{"compound": "SrSb2Sc2O7", "space_group": "#155", "method": "DFT-r2SCAN", "hole conductivity effective mass (directional harmonic mean) [m_e]": 1.579}
{"compound": "NbTiMo2", "space_group": "#44", "method": "DFT-r2SCAN", "D_calc [g/cm^3]": 8.475, "mean distance to the closest neighbouring atom [Å]": 2.708, "a-axis lattice constant [Å]": 3.186, "lattice parameter b [Å]": 4.447, "c [Å]": 9.201, "⟨d⟩ from the Ti site to its 8 NNs [Å]": 2.802}
{"compound": "Pd4Au3Al", "space_group": "#139", "method": "HISS+SOC", "density of states within about 0.2 eV of the Fermi energy [states/eV per atom]": 0.148}
{"compound": "Zr2InSn", "space_group": "#123", "method": "DFT-PBEsol", "E_f [eV/atom]": -0.44}
{"compound": "Cs2SiH6", "space_group": "#225", "method": "MACE-MPA-0 (machine-learned potential)", "polycrystalline shear modulus in the Voigt-Reuss-Hill approximation [GPa]": 6.89, "VRH Young's modulus [GPa]": 18.74, "elastic constant C11 [GPa]": 31.15, "elastic constant C12 [GPa]": 17.55, "elastic constant C44 [GPa]": 6.96, "Poisson's ratio from the Hill-averaged bulk and shear moduli": 0.359}
{"compound": "Zr2Ru", "space_group": "P-3m1", "method": "AM05", "remark": "doubtful: it includes the strain energy of another functional's geometry", "E_f [eV/atom]": -0.28}
{"compound": "Ga2Al3P2Sb3", "space_group": "#160", "method": "DFT (LDA)", "frequency of the lowest Γ-point optical mode (negative values denote imaginary frequencies) [cm⁻¹]": 34.68}
{"compound": "LaYPt2", "space_group": "#38", "system": "(001) plane strained biaxially by -0.8%", "method": "DFT-r2SCAN", "atomic volume [A^3/atom]": 23.5}
{"compound": "Ga2Al2N3P", "space_group": "#156", "system": "+2.4% axial strain in the [1-100] direction", "method": "MGGAC", "calculated E_gap [eV]": 0.00}
{"compound": "Ti3Ag", "space_group": "#223", "system": "(001) plane strained biaxially by -1%", "method": "HISS", "atomic volume [A^3/atom]": 16.5, "experiment": "unstrained Ti3Ag (P4/mmm): volume = 17.31 Å³/atom (diffraction)"}
{"compound": "VMo2S3Se3", "space_group": "#156", "method": "TASK", "DOS spin polarization near E_F [%]": 38.83}
{"compound": "Au3Ag2", "space_group": "#12", "system": "(001) plane strained biaxially by -2.4%", "method": "DFT-HSE06", "calculated E_gap [eV]": 0.00}